First-principles data

| formula | symmetry | functional | result | experimental value |
|---|---|---|---|---|
| Y4Pt9Al24 | C2/m | DFT (r2SCAN) | volumetric mass density 7.33 g/cm³; decomposition energy (negative if stable) -102 meV atom⁻¹; cohesive energy per atom 5.15 eV atom⁻¹; DOS at the Fermi level 0.19 per eV per atom | - |
| Mg2Cd15Al2Si6O32 | P-1 | DFT (r2SCAN) | atomic volume 13 Å3/atom | - |
| YNiAl4 | Cmcm | DFT (r2SCAN) | ΔEf -0.6 eV atom⁻¹ | formation enthalpy -327 kJ/mol (high-temperature direct synthesis calorimetry) |
| Cs2Rb2NaSnWO3F9 | R3m | hybrid DFT (HSE06) | theoretical band-gap energy 5.2 eV | - |